{"formula": "SnTiPbSrO₆", "sg": "Pmm2, #25", "xc": "LDA", "longest distance from Sr to its first shell of neighbours [Å]": 2.979}
{"formula": "BaN₂", "sg": "I4/mmm, #139", "xc": "PBEsol", "density of states within about 0.2 eV of the Fermi level [states/eV per atom]": 0.555, "mean Fermi velocity [10⁵ m/s]": 5.454}
{"formula": "In₆P₅As", "sg": "R3, #146", "xc": "SevenNet-0 (machine-learned potential)", "remark": "without LO-TO splitting", "top optical phonon [cm-1]": 318}
{"formula": "ordered Ta₀.₅Nb₂.₅Mo₃Al₂", "sg": "C2, #5", "case": "(001) plane strained biaxially by -2.4%", "xc": "r2SCAN", "volume [Å³/atom]": 16}
{"formula": "orthorhombic MgGeN₂", "case": "ε_biax = -2.25% in the (001) plane, all other strains zero", "xc": "PBE", "static permittivity": 9}
{"formula": "ordered Hf₀.₂₅Zr₀.₅Ti₀.₂₅O₂", "sg": "C222, #21", "xc": "HSE06", "theoretical smallest direct gap [eV]": 4.577}
{"formula": "HgI", "sg": "P6₃mc, #186", "xc": "rev-vdW-DF2", "energy of formation [eV/atom]": -0.2, "observed": "Hg2I2 (I4/mmm): formation enthalpy = -121.34 kJ/mol (298 K)"}
{"formula": "MnFe3Ni4", "sg": "I4/mmm", "case": "+1.5% uniaxial strain along [001]", "xc": "PBE", "density of states within about 0.2 eV of the Fermi level [states/eV per atom]": 0.939, "spin polarisation near the Fermi level [%]": -18.15, "largest spin moment on one atom [μB]": 2.882, "energy relative to the unstrained cell [meV/atom]": 1.233, "uniaxial stress, positive in tension [GPa]": 1.779}
{"formula": "Al₂ZnNiZr₂", "sg": "C2/m, #12", "case": "(001) plane strained biaxially by -3%", "xc": "PBEsol", "lattice constant a [Å]": 9.600, "lattice constant b [Å]": 3.694, "lattice constant c [Å]": 5.388, "density [g/cm³]": 6.268, "mean distance to the nearest neighbour [Å]": 2.517, "shortest distance from Zr to its first shell of neighbours [Å]": 2.734}
{"formula": "tetragonal rutile SnO₂", "xc": "mBJ", "mean electron mass [m_e]": 0.29, "observed": "electron mass = 0.3 m_e (density-of-states)"}
{"formula": "Ga₃In₃NAs₅", "sg": "Pm, #6", "xc": "MS2", "volume [Å³/atom]": 23}
{"formula": "ordered Sn₀.₂₅Ge₀.₂₅Si₀.₅O₂", "sg": "Immm, #71", "xc": "PBE0@PBE", "theoretical band gap [eV]": 5.1}
{"formula": "AlB2-type HfB₂", "sg": "P6/mmm, #191", "xc": "PBE", "density of states within about 0.2 eV of the Fermi level [states/eV per atom]": 0.101, "Drude plasma energy (mean over directions) [eV]": 4.750, "Drude plasma energy (in the basal plane) [eV]": 4.836, "Drude plasma energy (along c) [eV]": 4.575, "resistivity times mean free path, ρλ (mean over directions) [10⁻¹⁶ Ω m²]": 21.51, "resistivity times mean free path, ρλ (in the basal plane) [10⁻¹⁶ Ω m²]": 20.80}
{"formula": "ordered InP₀.₅As₀.₅", "sg": "P3m1, #156", "xc": "PBEsol+D3(BJ)", "lowest optical phonon at the zone centre (negative if imaginary) [cm⁻¹]": 41.14}
{"formula": "AgInTe2", "sg": "R3m", "case": "+0.8% biaxial strain in the (11-20) plane", "xc": "vdW-DF-cx", "density of states within about 0.2 eV of the Fermi level [states/eV per atom]": 0.190, "mean Fermi velocity [10⁵ m/s]": 3.449, "energy relative to the unstrained cell [meV/atom]": 0.679, "mean in-plane stress, positive in tension [GPa]": 0.377}
{"formula": "Ru₂TaTi", "sg": "P4/mmm, #123", "xc": "MACE-MPA-0 (machine-learned potential)", "elastic constant C44 [GPa]": 66.95, "Poisson's ratio (Hill average)": 0.380, "longitudinal speed of sound in a polycrystal [km/s]": 5.068, "transverse speed of sound in a polycrystal [km/s]": 2.231, "elastic Debye temperature [K]": 303.0}
{"formula": "SrO", "sg": "P4/nmm, #129", "xc": "rev-vdW-DF2", "volume [Å³/atom]": 17, "observed": "SrO (Fm-3m): volume = 17.18 Å³/atom (diffraction)"}
{"formula": "ordered Cd₀.₅Zn₀.₅S", "sg": "P3m1, #156", "case": "ε_biax = +3% in the (0001) plane, all other strains zero", "xc": "LDA", "mean electron mass [m_e]": 0.11}
{"formula": "WTaN₂", "sg": "P6̄m2, #187", "case": "(101̄0) plane strained biaxially by -2.25%", "xc": "PET-MAD-S 1.6 (machine-learned potential)", "energy relative to the unstrained cell [meV/atom]": 20.29, "mean in-plane stress, positive in tension [GPa]": -14.29}
{"formula": "MgZnSeTe", "sg": "R3m", "xc": "PET-OMat-S (machine-learned potential)", "volume [Å³/atom]": 28}
{"formula": "Tl₂Sr₂NP", "sg": "Pmmm, #47", "case": "at 0.5 GPa", "xc": "r2SCAN", "theoretical band gap [eV]": 0.0}
{"formula": "PtCo₄Fe₃", "sg": "I4/mmm, #139", "xc": "PBE", "density of states within about 0.2 eV of the Fermi level [states/eV per atom]": 0.589, "spin polarisation near the Fermi level [%]": -50.75, "largest spin moment on one atom [μB]": 2.790}
{"formula": "HfZrO4", "sg": "Cmmm", "xc": "PBE", "density [g/cm³]": 7.166, "mean distance to the nearest neighbour [Å]": 2.100, "lattice constant a [Å]": 6.896, "lattice constant b [Å]": 6.911, "lattice constant c [Å]": 3.245, "mean distance from the Zr site to its 6 nearest neighbours [Å]": 2.115}
{"formula": "Nb₃SnPb₂O₉", "sg": "P3̄m1, #164", "case": "(0001) plane strained biaxially by +1.6%", "xc": "r2SCAN", "volume [Å³/atom]": 13}